DFT results

According to HISS, CdPd6 (space group R-3, No. 148) has a computed band gap of 0.00 eV.
According to DD-RSH-CAM, cubic CaSiO3 perovskite (space group Pm-3m) (-4.5% uniaxial strain along [001], other dimensions held) has a computed band gap of 8.20 eV.
According to HSE06 hybrid DFT, Ca2CN2H2 (space group P-3m1) has a computed band gap of 4.06 eV.
At the DFT-LDA level, GaMnGe (space group P4/nmm, No. 129) (no spin) shows a computed band gap of 0.00 eV.
At the DFT (PBEsol) level, PdUSb2 (space group P4/nmm, No. 129) (+1% biaxial strain in the (001) plane) shows a computed band gap of 0.00 eV.
According to TASK, BaLaO2Br (space group I4mm, No. 107) (on the lattice of LaPbO2Br) has a computed band gap of 5.19 eV.
At the evGW0@r2SCAN level, In2TeSe (space group Fmmm, No. 69) (-0.75% biaxial strain in the (010) plane) shows a computed band gap of 0.54 eV.
According to r2SCAN meta-GGA, Pd2NbZrSi4 (space group Pm, No. 6) has a computed band gap of 0.00 eV.
According to HSE06+D3, C10H6B2F4N4 (space group C2/m) has a computed band gap of 4.94 eV.
At the DD-r2SCANH level, C10H10Br6IN2P (space group C2/m, No. 12) (at 2 GPa) shows a computed band gap of 2.42 eV.
At the r2SCAN+SOC level, Al3Mn2Ru (space group P4/mmm, No. 123) shows a computed band gap of 0.00 eV.
At the DFT-LDA level, Cu3Nb (space group Pm-3m, No. 221) (on the lattice of NbRu3) shows a computed band gap of 0.00 eV.
In experiments on unstrained TaSiGe (phase not stated), the band gap is 0 eV (metallic, no gap). According to HSE03, TaSiGe (space group P3112, No. 151) (-2.4% uniaxial strain along [0001], other dimensions held) has a computed band gap of 0.00 eV.
According to HSE06 hybrid DFT, Cd3MgSeTe3 (space group Cm, No. 8) has a computed band gap of 1.62 eV.
At the HSE06+D3(BJ) level, ZrOTe (space group P63mc, No. 186) shows a computed band gap of 0.00 eV.
In the lab, N2 (Pa-3) shows an optical gap of 8.5 eV (film, 6 K, VUV absorption). According to HSE06+D3, α-N (space group Pa-3, No. 205) (at 2 GPa) has a computed band gap of 9.11 eV.